Computed values

PET-MAD-S 1.6 (machine-learned potential) run on hexagonal ordered In0.5Al0.5N [P-6m2, no. 187], under 8 GPa pressure finished: volume = 12 Å³ per atom
PBE+D3(BJ) run on trigonal HfSnS4 [P3m1, no. 156], (0001) plane strained biaxially by -2% finished: volume = 22 Å³ per atom
PET-MAD-S 1.6 (machine-learned potential) run on rhombohedral RuIrSi4 [R-3m, no. 166], (0001) plane strained biaxially by +1% (remark: doubtful: it relaxed to a cell whose proportions differ from the given one's by over 8%) finished: volume = 15 Å³ per atom
PET-OMat-S (machine-learned potential) run on 21R-silicon carbide, (10-10) plane strained biaxially by +0.8% finished: volume = 11 Å³ per atom [observed: unstrained SiC (P3m1): volume = 10.33 Å³/atom (diffraction)]
PBEsol run on hexagonal MoRu [P-6m2, no. 187], (0001) plane strained biaxially by +1.2% finished: volume = 15 Å³ per atom
SevenNet-l3i5 (machine-learned potential) run on HfSiO4 [I-4m2], -0.75% biaxial strain in the (001) plane finished: volume = 11 Å³ per atom [observed: unstrained HfSiO4 (I41/amd): volume = 10.73 Å³/atom (diffraction)]
PBE run on tetragonal Cu4InAu3Sn4 [P4mm, no. 99], (001) plane strained biaxially by +1.6% finished: volume = 20 Å³ per atom
PBE run on Ta4C3 [R3m] finished: volume = 12 Å³ per atom